{"compound": "BP", "space_group": "P-6m2, hexagonal", "system": "starting from the P-6m2 structure", "method": "r²SCAN+rVV10", "V/N [Å^3/atom]": 16.3, "lab value": "BP (F-43m): volume 11.68 Å³/atom (diffraction)"}
{"compound": "CoNi2Si6", "space_group": "P-3m1, trigonal", "method": "SevenNet-0 (machine-learned potential)", "V/N [Å^3/atom]": 13.2}
{"compound": "CdZn3S2Te2", "space_group": "P-4m2, tetragonal", "system": "under biaxial strain of -0.8% in the (001) plane", "method": "Stillinger-Weber (force field)", "V/N [Å^3/atom]": 24.9}
{"compound": "Pb2HfSnO6", "space_group": "C2/m", "method": "SevenNet-0+D3(BJ) (machine-learned potential)", "V/N [Å^3/atom]": 13.8}
{"compound": "Bi5SbS6", "space_group": "P3m1, trigonal", "method": "LDA", "V/N [Å^3/atom]": 25.5}
{"compound": "ordered W0.25Mo0.75N", "space_group": "P-6m2, hexagonal", "system": "under biaxial strain of -3% in the (0001) plane", "method": "PBE", "V/N [Å^3/atom]": 9.7}
{"compound": "LiTiZr2", "space_group": "Pmm2, orthorhombic", "system": "pressure: 6 GPa", "method": "PBEsol", "V/N [Å^3/atom]": 18.3}
{"compound": "Li3PS2Se2", "space_group": "P-42m, tetragonal", "system": "ordered Cmm2 structure with 57% unlike-atom pairs", "method": "LDA", "remark": "doubtful: the cells may differ in a second way, such as a distortion that only some of them made, so their differences needn't come from the stated change", "V/N [Å^3/atom]": 20.0}
{"compound": "Rb2CaCoF6", "space_group": "P4/mmm", "method": "PBE+U", "V/N [Å^3/atom]": 16.4}
{"compound": "ordered GaAs0.5Sb0.5", "space_group": "P-4m2, tetragonal", "system": "pressure: 0.5 GPa", "method": "PET-OMat-S (machine-learned potential)", "V/N [Å^3/atom]": 26.6}
{"compound": "GaN", "space_group": "P-6m2, hexagonal", "method": "GFN1-xTB (tight binding)", "V/N [Å^3/atom]": 11.7, "lab value": "GaN (P63mc): volume 11.52 Å³/atom (diffraction)"}
{"compound": "PbPd2O3", "space_group": "Cmmm", "system": "at 4 GPa", "method": "r²SCAN", "V/N [Å^3/atom]": 14.1}